Formula & Symmetry & Method & Remark & Formation energy from the elements [eV/atom] & experiment \\
\hline
ordered Mg$_{0.5}$Hg$_{0.5}$S & Pmc2$_1$ & PBEsol+D3(BJ) & doubtful: it includes the strain energy of another functional's geometry & -0.9 & - \\
SrCaIr$_2$Fe$_2$Si$_4$ & C222 & optB86b-vdW & doubtful: it includes the strain energy of another functional's geometry & -0.7 & - \\
Al$_2$InGaN$_4$ & Amm2 & PET-MAD-S 1.6+D3(BJ) (machine-learned potential) & - & -1.0 & - \\
SnCo$_3$Ge$_2$ & P6/mmm & DFT (PBEsol) & - & -0.3 & - \\
MgPd$_2$Cu & P4/mmm & DFT-LDA & - & -0.5 & - \\
ScHfSn & P4/nmm & HSE06 hybrid DFT & - & -0.6 & - \\
HfZr$_2$BC & C2/c & vdW-DF3-opt1 & - & -0.6 & - \\
TaWV$_2$S$_8$ & P3m1 & DFT-LDA & doubtful & -1.1 & - \\
Cs$_2$NaSbSe$_4$ & I-42m & MACE-MPA-0+D3(BJ) (machine-learned potential) & - & -0.9 & - \\
MgTi$_2$Ta & Cmmm & DFT (PBEsol) & - & 0.1 & - \\
Ga$_2$AlP$_3$ & Cmc2$_1$ & revTPSS & doubtful: it includes the strain energy of another functional's geometry & -0.4 & - \\
InScAl$_2$Sb$_4$ & I-4 & HSE06 hybrid DFT & - & -0.3 & - \\
Sr$_3$Al & P4/mmm & r2SCAN+rVV10 & - & -0.1 & - \\
VAlC$_2$ & P3m1 & LAK & - & 0.0 & - \\
Zr$_3$TaN & Pm-3m & DFT (PBEsol) & - & -0.7 & - \\
BaAu$_2$ & P6/mmm & rMS-RPBEl & - & -0.7 & - \\
CaPbHfZrO$_6$ & Cm & r2SCAN+rVV10 & - & -3.2 & - \\
Na$_2$YAgI$_5$Br & P1 & MACE-MPA-0 (machine-learned potential) & - & -1.3 & - \\
Pb$_6$STe$_5$ & P-3m1 & r2SCAN+rVV10+SOC & - & -0.4 & - \\
Ti$_3$NbC$_2$N$_2$ & P4mm & DFT (PBEsol) & - & -1.3 & - \\
ScIn$_2$N$_3$ & Imm2 & RPA@r2SCAN & - & -0.6 & - \\
LaNiAs & I41md & r2SCAN+rVV10 & - & -1.2 & - \\
MgSb$_2$O$_6$ & P-31m & r2SCAN+D3(BJ)-ATM & - & -1.9 & MgSb2O6 (bystromite (tetragonal), P42/mnm): formation enthalpy = -1743 kJ/mol (powder, 298.15 K, high-temperature oxide melt solution calorimetry) \\
NbIrTiAl & F-43m & DFT (PBEsol) & not the ground state & -0.4 & - \\
KSnSe$_3$ & P-1 & r2SCAN+D3(BJ) & - & -0.8 & - \\
SrIn$_2$O$_4$ & P2$_1$/m & DFT (PBEsol) & - & -2.0 & - \\
In$_3$GaAl$_2$Sb$_6$ & Pmm2 & r2SCAN meta-GGA & - & -0.2 & - \\
InGa$_5$AlSb$_7$ & R3m & r2SCAN meta-GGA & - & -0.2 & - \\
Sr$_2$CaPbTe$_4$ & P2/m & LAK & doubtful: it includes the strain energy of another functional's geometry & -1.5 & - \\
Ta2ZrN3 & P-62c & r2SCAN meta-GGA & - & -1.5 & - \\
CsMg4Sb3 & P4/mmm & rSCAN & - & -0.6 & - \\
TaCo4Al5 & P4/mmm & DFT (PBEsol) & - & -0.5 & - \\